First-principles data

[GLLB-SC] Ga2SeS, freestanding sheet: calculated VBM–CBM gap = 3.31 eV
[GFN1-xTB (tight binding)] hexagonal WNbS4 (P-6m2, no. 187), substitutional Sb impurity at the W site (SbW), 1 out of 4 (remark: doubtful: it relaxed to a cell whose proportions differ from the given one's by over 8%): density of electronic states g(E) within roughly 0.4 eV on either side of the Fermi level = 0.660 states/eV per atom
[PBEsol] rhombohedral Ge2TeSe (11-20) (R3m, no. 160), 10.1 Å slab: E_vac − E_CBM = 4.26 eV
[PBEsol] tetragonal BiNa (110) (P4/mmm, no. 123), 9.6 Å slab: vacuum work function = 3.15 eV
[PBEsol] monoclinic HfSiO4 (001) (P21/c, no. 14), 7.5 Å slab (remark: doubtful: it includes the strain energy of another functional's geometry): surface energy per unit area = 1.27 J m⁻²
[BLYP] Chevrel-phase Mo6BaS8, neutral S-site vacancy (VS) (4-fold site), 30-atom host supercell, chemical potentials taken from the elemental phases (remark: doubtful: it includes the strain energy of another functional's geometry): defect formation energy = 2.87 eV
[PET-MAD-S 1.6 (machine-learned potential)] orthorhombic AlGaSbAs (I212121, no. 24): E_f = -0.37 eV/atom
[HSEsol] ZrTiO4 (I-4m2), (100) surface, 3.9 Å film: calculated smallest direct gap = 5.569 eV; vs measured: bulk ZrTiO4 (alloy, Pbcn): band gap = 3.65 eV (diffuse reflectance at room temperature)
[r2SCAN+rVV10] trigonal H2NiO2 (P-3m1, no. 164), freestanding sheet, 3 monolayers: E_vac − E_CBM = 0.89 eV
[r²SCAN] orthorhombic MnP (100) (Pnma, no. 62), 7.8 Å slab (remark: doubtful): density of electronic states g(E) within roughly 0.2 eV on either side of the Fermi level = 0.922 states/eV per atom
[PBEsol] monoclinic NbTa5As2P4 (Cm, no. 8): E_f = -0.89 eV/atom
[PBEsol] cubic Zr4C3N (Pm-3m, no. 221): E_f = -1.22 eV/atom
[r²SCAN] Co2PtTiAl4 (Amm2): calculated VBM–CBM gap = 0.00 eV
[LDA] monoclinic InSe, freestanding sheet, 4 monolayers: IP = 5.64 eV
[PBE] Ga8Te3SeS4, freestanding sheet (remark: doubtful): IP = 5.10 eV
[PBEsol] monoclinic Nb5Ta3N8 (Pm, no. 6): density of electronic states g(E) within roughly 0.4 eV on either side of the Fermi level = 0.190 states/eV per atom